Simulation summary

Q: What does DFT (LDA) give for Fe₃Al₂Si (P3̄m1, #164)?
A: The magnetic moment per atom is 0.16 μ_B/atom.

Q: What does hybrid DFT (HSE06) give for RuGa₂ (Fddd, #70) (at a pressure of 3 GPa)?
A: The average volume per atom is 13.7 Å^3/atom.

Q: What does HSEsol give for LaAg₂Pt₃ (Cmmm, #65) (with the lattice vectors of LaRh₂Pt₃)?
A: The computed E_gap is 0.00 eV.

Measurements on ZrSb2 (Pnnm) find a volume of 24.13 Å³/atom (diffraction).
Task: estimate the HSEsol result for ZrSb2 (I4/mcm).
Answer: average volume per atom 23.3 Å^3/atom